crystal & space group & functional & remark & result & measured \\
\hline
α-manganous sulfate & - & revPBE+D3 & D3 may have made this false & lattice parameter a 5.346 Å; unit cell dimension b 8.025 Å; cell parameter along the c axis 6.759 Å & a = 5.267, b = 8.046, c = 6.848 Å (diffraction, on the paper's own axes) \\
orpiment (arsenious sulfide) & P2$_{1}$/c & r2SCAN0 & - & formation energy from the elements -0.2 eV/atom & formation enthalpy = -88.7 kJ/mol (orpiment, single crystal, 298 K) \\
LaVI5O16 & P21/c & vdW-DF2 & - & formation energy from the elements -1.1 eV/atom & - \\
monoclinic Tl$_{2}$BiP$_{2}$S$_{7}$ & C2/c & r2SCAN+rVV10, corrected for spin-orbit coupling & - & formation energy from the elements -0.4 eV/atom & - \\
C15 LuRh$_{2}$ & Fd-3m & HSE06+D3 & - & volume per atom 16 Å3/atom & volume = 16.99 Å³/atom (diffraction) \\
garnet-type Co$_{3}$Al$_{2}$Si$_{3}$O$_{12}$ & - & DFT (PBEsol) & - & B$_{0}$ 180 GPa & - \\
monoclinic CsBa$_{2}$SnS$_{4}$Cl & P2$_{1}$/c & vdW-DF2 & - & computed energy band gap 2.1 eV & CsBa2SnS4Cl (α, monoclinic): band gap = 2.6 eV \\
defect chalcopyrite mercury indium selenide & - & PBE+D3 & - & lattice parameter a 5.862 Å; cell parameter along the c axis 11.586 Å & a = 5.752 Å (tetragonal) \\
cerussite (PbCO3) & Pnma & optB88-vdW & - & lattice parameter a 6.112 Å; unit cell dimension b 5.223 Å; cell parameter along the c axis 8.539 Å & a = 6.147, b = 5.183, c = 8.499 Å (diffraction, on the paper's own axes) \\
spinel Yb$_{2}$CdS$_{4}$ & - & r2SCAN meta-GGA & - & formation energy from the elements -1.7 eV/atom & - \\
K2Mo3O10 & C2/c & PBE+U & of the electrons alone, at long wavelengths & refractive index (RI) 1.75; birefringence Δn 0.0995 & - \\
Ba2GaSe4 & P21/c & DFT (PBEsol) & - & lattice parameter a 13.130 Å; unit cell dimension b 6.399 Å; cell parameter along the c axis 20.411 Å; β angle 104.28 ° & a = 13.239, b = 6.431, c = 20.643 Å (single crystal, single-crystal X-ray diffraction, on the paper's own axes) \\